{"compound": "CdZn5S4Se2", "space_group": "P3m1", "method": "PET-MAD-S 1.6 (machine-learned potential)", "atomic volume [Å3/atom]": 21.5}
{"compound": "AlBiSe₃", "space_group": "C2/m", "method": "MACE-MPA-0+D3(BJ) (machine-learned potential)", "E_f [eV atom⁻¹]": -0.48}
{"compound": "Ca₂HgGe", "space_group": "I4/mmm", "method": "r²SCAN", "atomic volume [Å3/atom]": 25.3}
{"compound": "Ga₂BiSbS₄", "space_group": "P2", "method": "GGA-PBEsol", "density of states within about 0.4 eV of the Fermi energy [states/eV per atom]": 0.127, "modulus of rigidity (Hill average) [GPa]": 19.76, "E_VRH [GPa]": 54.44, "largest normal-mode wavenumber at the simulation cell's Brillouin-zone center [cm⁻¹]": 345.0, "ν_VRH": 0.377, "longitudinal sound velocity vl (polycrystalline) [km s⁻¹]": 4.192}
{"compound": "Nb7Mo", "space_group": "P4/mmm", "method": "PET-OMat-S (machine-learned potential)", "elastic constant C11 [GPa]": 194.2, "elastic constant C12 [GPa]": 195.8, "elastic constant C13 [GPa]": 149.3, "elastic constant C33 [GPa]": 237.0, "elastic constant C44 [GPa]": -0.59}
{"compound": "BeZnGe₂Bi₄", "space_group": "I-4", "method": "GGA-PBEsol", "bulk modulus B0 [GPa]": 46}
{"compound": "HfTi2SnC4", "space_group": "P3m1", "method": "r²SCAN", "remark": "without LO-TO splitting", "maximum zone-center phonon frequency (no LO-TO splitting) [cm⁻¹]": 706}
{"compound": "Cu2TlAlS4", "space_group": "I-42m", "method": "GGA-PBEsol", "atomic volume [Å3/atom]": 19.8}
{"compound": "Ta₈Si₃Ge", "space_group": "P422", "method": "GGA-PBEsol", "remark": "without LO-TO splitting", "maximum zone-center phonon frequency (no LO-TO splitting) [cm⁻¹]": 435}
{"compound": "Si2S3", "space_group": "R-3m", "method": "r2SCAN+rVV10", "atomic volume [Å3/atom]": 17.4}
{"compound": "GaAl2As3", "space_group": "Immm", "method": "M11-L", "calculated band gap Eg [eV]": 0.00}
{"compound": "MgLaAg2Al", "space_group": "I-4m2", "method": "optB88-vdW", "atomic volume [Å3/atom]": 22.7}
{"compound": "SnSi₃", "space_group": "Pmn2₁", "method": "HSE", "calculated band gap Eg [eV]": 0.70}
{"compound": "Ti₃VC₄", "space_group": "Pm-3m", "method": "HSE", "density of states within about 0.4 eV of the Fermi energy [states/eV per atom]": 0.191}
{"compound": "MgPb4Te2S2Se", "space_group": "C2/m", "method": "DFT-LDA", "atomic volume [Å3/atom]": 26.6}
{"compound": "NiAu", "space_group": "R-3m", "method": "DFT-LDA", "magnetic moment [μ_B/atom]": 0.19}
{"compound": "Sn₅GeSi₃C", "space_group": "Cm", "system": "-4.5% biaxial strain parallel to (001)", "method": "rVV10", "density of states within about 0.2 eV of the Fermi energy [states/eV per atom]": 0.079}
{"compound": "La₂Au₃Si", "space_group": "Pmm2", "method": "rMS-RPBEl", "density of states within about 0.2 eV of the Fermi energy [states/eV per atom]": 0.626}
{"compound": "Zr₃Ti₃CoSe₂", "space_group": "P-62m", "method": "GGA-PBEsol", "bulk modulus B0 [GPa]": 145}
{"compound": "HgCl₂", "space_group": "P3m1", "method": "r2SCAN+rVV10", "calculated density [g/cm³]": 5.926, "average nearest-neighbour interatomic distance [Å]": 2.684, "lattice parameter a [Å]": 3.900, "lattice constant c [Å]": 17.33, "average nearest-neighbor distance at the 3-coordinate Cl site [Å]": 2.684, "experiment": "HgCl2 (orthorhombic, Pnma): density = 5.44 g/cm³ (298 K)"}
{"compound": "CsO₃Cl", "space_group": "R3m", "system": "constrained to the CsO₃Br lattice", "method": "HSE06+BSE", "binding energy Eb of the lowest-energy direct exciton [eV]": 3.111, "optical gap (lowest bright exciton) [eV]": 4.921, "real part of the complex refractive index at 589 nm with excitonic effects": 1.649, "experiment": "unstrained CsO3Cl (R3m): refractive index = 1.508 (powder, at 589 nm, along c, grain immersion in white light)"}
{"compound": "thortveitite-type Sc₂Ge₂O₇", "method": "MACE-MPA-0 (machine-learned potential)", "E_f [eV atom⁻¹]": -2.71}
{"compound": "NaInSe₂", "space_group": "P-3m1", "method": "GGA-PBEsol", "atomic volume [Å3/atom]": 23.9, "experiment": "NaInSe2 (R-3m): volume = 23.79 Å³/atom (diffraction)"}
{"compound": "η-Ti₃N₂", "space_group": "R-3m", "method": "GGA-PBEsol", "atomic volume [Å3/atom]": 11.2}
{"compound": "MnNi7", "space_group": "Fm-3m", "system": "-2.25% biaxial strain in the (001) plane", "method": "TM", "density of states within about 0.2 eV of the Fermi energy [states/eV per atom]": 1.036, "spin polarisation of the electronic states near the Fermi level [%]": -61.68, "largest single-site spin moment (m_max) [μ_B]": 3.282}
{"compound": "RhCu2In", "space_group": "I-4m2", "system": "on the lattice of RhZn2In", "method": "r²SCAN", "basal-plane resistivity scaling figure of merit (ρ0λ) [10⁻¹⁶ Ω m²]": 12.70, "ρλ along the c-axis [10⁻¹⁶ Ω m²]": 7.629}
{"compound": "HfTiSi₂S₈", "space_group": "I-4m2", "system": "-2.25% [100] uniaxial strain, lateral dimensions fixed", "method": "GGA-PBEsol", "strain energy [meV per atom]": 5.179, "uniaxial stress (tension positive) [GPa]": -3.901}
{"compound": "CdCN₂", "space_group": "R-3m", "system": "-1% biaxial strain parallel to (0001)", "method": "HSE", "calculated band gap Eg [eV]": 3.61}
{"compound": "CaO₂", "space_group": "C2/c", "method": "GGA-PBEsol", "calculated direct gap Eg,dir [eV]": 2.984}
{"compound": "LiGaO₂", "space_group": "I4₁/amd", "method": "PET-OMat-S (machine-learned potential)", "Tr(κL)/3 at 300 K [W/m-K]": 7.784, "κL (⊥ c, 300 K) [W/m-K]": 7.580, "lattice thermal conductivity in the c direction at 300 K [W/m-K]": 8.193, "average κL at 300 K (isotopically pure) [W/m-K]": 7.818, "experiment": "LiGaO2 (Pna21): thermal conductivity = 17 W/(m K) (single crystal, 295 K, 3-omega)"}
{"compound": "PdAu₂Sn₄", "space_group": "R-3m", "method": "GGA-PBEsol", "lowest optical phonon frequency at Γ (imaginary shown as negative) [cm⁻¹]": 27.80}
{"compound": "WMoPt₄", "space_group": "P4/mmm", "system": "+2.4% [001] uniaxial strain, lateral dimensions fixed", "method": "EAM (force field)", "lowest optical phonon frequency at Γ (imaginary shown as negative) [cm⁻¹]": 39.25}